Calculations on MgPtCu4 [F-43m, #216] with DFT-PBEsol yield a lowest optical phonon frequency at Γ (imaginary shown as negative) of 78.97 1/cm, an electron-phonon coupling parameter of 0.252 and an average distance an electron travels between collisions at 300 K of 10.84 nm.
With MACE-MPA-0+D3(BJ) (machine-learned potential), we obtain for Hf2ZrS3Se3 [P3m1, #156] (at 1 gigapascals) a lowest optical phonon frequency at Γ (imaginary shown as negative) of 18.99 1/cm.
With PET-OMAD-S (machine-learned potential), we obtain for Mg2ScIn [P4/mmm] a lowest optical phonon frequency at Γ (imaginary shown as negative) of 134.5 1/cm.
With DFT (r2SCAN), we obtain for La2InSn [P4/mmm, #123] a lowest optical phonon frequency at Γ (imaginary shown as negative) of 65.13 1/cm.
With optB88-vdW, we obtain for LaPtIn3 [I4mm] a lowest optical phonon frequency at Γ (imaginary shown as negative) of 26.12 1/cm.
Calculations on InGa3P2As2 [P3m1, #156] with hybrid DFT (HSE06) yield a lowest optical phonon frequency at Γ (imaginary shown as negative) of 49.75 1/cm.
With DFT-PBEsol, we obtain for Ge4SSe2Te [P4/mmm] a lowest optical phonon frequency at Γ (imaginary shown as negative) of -116.4 1/cm.
With rVV10, we obtain for iodine bromide (IBr) [P21/c, #14] a lowest optical phonon frequency at Γ (imaginary shown as negative) of 15.76 1/cm.
Calculations on Ta2Si [I4/mcm] (+2.4% biaxial strain in the (110) plane) with optB88-vdW yield a lowest optical phonon frequency at Γ (imaginary shown as negative) of 79.51 1/cm.
Calculations on Ti6O [P-31m, #162] (under uniaxial strain of +3.6% in the [0001] direction) with DFT-PBEsol yield a lowest optical phonon frequency at Γ (imaginary shown as negative) of 136.3 1/cm.
With PET-OMat-S (machine-learned potential), we obtain for VAu2 [Immm, #71] (remark: not the ground state; doubtful: it relaxed to a cell whose proportions differ from the given one's by over 8%) a lowest optical phonon frequency at Γ (imaginary shown as negative) of 114.7 1/cm.
Calculations on CdI2-type platinum(IV) oxide with r²SCAN+D3(BJ) yield a lowest optical phonon frequency at Γ (imaginary shown as negative) of 523.2 1/cm.
With hybrid DFT (HSE06), we obtain for VIr3 [Pm-3m] (at 3 GPa) a lowest optical phonon frequency at Γ (imaginary shown as negative) of 124.7 1/cm.
With SevenNet-l3i5 (machine-learned potential), we obtain for Ba2CuZn [R3m, #160] (at 3 gigapascals) a lowest optical phonon frequency at Γ (imaginary shown as negative) of 57.12 1/cm.
Calculations on NdNi4Ag [F-43m, #216] with MACE-MPA-0 (machine-learned potential) yield a lowest optical phonon frequency at Γ (imaginary shown as negative) of 107.4 1/cm.
With DFT-PBEsol, we obtain for Cd3HgZn3Se7 [R3m, #160] a lowest optical phonon frequency at Γ (imaginary shown as negative) of 17.30 1/cm, an orientation-averaged phonon thermal conductivity at 300 K of 1.897 W/m-K, a κ_L (⊥ c, 300 K) of 2.270 W/m-K and a Tr(κ_L)/3 at 300 K with zero isotopic mass variance of 1.930 W/m-K.
With rVV10, we obtain for ordered W0.25Mo0.75Te2 [Imm2, #44] (-1.5% isotropic strain within the (010) plane) a lowest optical phonon frequency at Γ (imaginary shown as negative) of 22.55 1/cm.
Calculations on 2H-tin(IV) sulfide [P-3m1, #164] with r²SCAN+D3(BJ) yield a lowest optical phonon frequency at Γ (imaginary shown as negative) of 209.4 1/cm, an orientation-averaged phonon thermal conductivity at 300 K of 11.67 W/m-K, a κ_L (⊥ c, 300 K) of 16.39 W/m-K and a Tr(κ_L)/3 at 300 K with zero isotopic mass variance of 11.93 W/m-K. Measurements on SnS2 (P-3m1) find a thermal conductivity of 3.45 W/(m K) (nanostructure, 16 nm, in the basal plane, 295 K, microfabricated thermoelectric measurement platform).
Calculations on MgCdHg2S4 [I-42m, #121] with PET-OMAD-S (machine-learned potential) yield a lowest optical phonon frequency at Γ (imaginary shown as negative) of 27.66 1/cm, an orientation-averaged phonon thermal conductivity at 300 K of 1.316 W/m-K, a κ_L (⊥ c, 300 K) of 1.435 W/m-K, a phonon thermal conductivity along the c-axis at 300 K of 1.077 W/m-K and a Tr(κ_L)/3 at 300 K with zero isotopic mass variance of 1.327 W/m-K.
Calculations on Sr2CaLaIr [P4/mmm, #123] with HISS yield a lowest optical phonon frequency at Γ (imaginary shown as negative) of 46.53 1/cm.
Calculations on Ag2CuAl [P4mm, #99] with PET-MAD-S 1.6 (machine-learned potential) (remark: doubtful: it relaxed to a cell whose proportions differ from the given one's by over 8%) yield a lowest optical phonon frequency at Γ (imaginary shown as negative) of 95.15 1/cm.
Calculations on CoCr2SnO6 [R3] with DFT-PBEsol yield a lowest optical phonon frequency at Γ (imaginary shown as negative) of 163.9 1/cm.
With EAM (force field), we obtain for PtPd2Cu [P4/mmm] a lowest optical phonon frequency at Γ (imaginary shown as negative) of 124.1 1/cm.
Calculations on Co4Al3Sn [P4/mmm, #123] (using the Co4Al3Ge cell parameters) with hybrid DFT (HSE06) (remark: doubtful) yield a lowest optical phonon frequency at Γ (imaginary shown as negative) of 112.5 1/cm.
With DFT (r2SCAN), we obtain for Pb7Sn3 [C2/m, #12] (+2% isotropic strain within the (001) plane) a lowest optical phonon frequency at Γ (imaginary shown as negative) of 16.84 1/cm.
Calculations on Pd5ZnAs [P4/mmm, #123] with hybrid DFT (HSE06) yield a lowest optical phonon frequency at Γ (imaginary shown as negative) of 85.17 1/cm.
With GFN1-xTB (tight binding), we obtain for 3R-niobium disulphide [R3m, #160] (applied [11-20]–[1-100] shear of +2.25%) a lowest optical phonon frequency at Γ (imaginary shown as negative) of 153.0 1/cm.
With DFT (r2SCAN), we obtain for SrNi2Si2 [I4/mmm] (-2.4% biaxial strain in the (001) plane) a lowest optical phonon frequency at Γ (imaginary shown as negative) of 139.8 1/cm.
With DFT (LDA), we obtain for Sn2P2Te5 [P-3m1, #164] a lowest optical phonon frequency at Γ (imaginary shown as negative) of -45.18 1/cm.
With PET-OMat-S+D3(BJ) (machine-learned potential), we obtain for ordered Cs0.5K0.5Br [Fm-3m, #225] a lowest optical phonon frequency at Γ (imaginary shown as negative) of 69.22 1/cm.
Calculations on Lu3GaAlN5 [I4mm] (on the lattice of Sc3GaAlN5) with DFT-PBEsol yield a lowest optical phonon frequency at Γ (imaginary shown as negative) of -29.96 1/cm.
With DFT-PBEsol, we obtain for TaRuN2 [P321, #150] a lowest optical phonon frequency at Γ (imaginary shown as negative) of -170.7 1/cm.